cubic CaGeS$_{2}$ [Fd-3m] by DFT-PBEsol -> volume 21 Å³ per atom
trigonal Hf$_{2}$SnSSe$_{5}$ [P3m1], ε$_{biax}$ = +1% in the (0001) plane by r²SCAN+D3(BJ) -> volume 25 Å³ per atom
MnC18N5H16O4 [P-1], +3% uniaxial strain along [001] by hybrid DFT (HSE06) (remark: doubtful) -> hole mass (harmonic mean over directions) 1.874 m_e
orthorhombic HfTi$_{2}$VO$_{8}$ [C222], ε$_{biax}$ = -0.8% in the (100) plane by DFT (r2SCAN) -> net moment 0.1 μB per atom
CdCN2 [P63/mmc] by TASK -> mean electron mass 0.54 electron masses
monoclinic AuCu$_{2}$GaS$_{4}$ [C2] by DFT (r2SCAN) -> volume 19 Å³ per atom
tetragonal ScNiNS [P4/mmm] by DFT (LDA) -> energy of formation -1.1 eV per atom
orthorhombic Mg$_{6}$RhPt$_{5}$ [Cmmm] by BEEF-vdW -> volume 16 Å³ per atom
cubic Ni$_{3}$In [Pm-3m] by HISS -> theoretical band gap 0.0 eV [measured: Ni3In (P63/mmc): band gap 0 eV (a metal, no gap)]
tetragonal Mn$_{4}$Si$_{7}$ [P-4c2] by hybrid DFT (HSE06) (remark: doubtful) -> hole mass (harmonic mean over directions) 1.819 m_e
orthorhombic CdHg$_{3}$S$_{2}$TeSe [Imm2], Imm2-type order, 50% pairs of dissimilar atoms by GAM (remark: doubtful: it includes the strain energy of another functional's geometry) -> energy relative to the Amm2 order -5.863 meV/atom
monoclinic Cu$_{4}$AlInS$_{6}$ [Cm] by DFT (r2SCAN) -> volume 19 Å³ per atom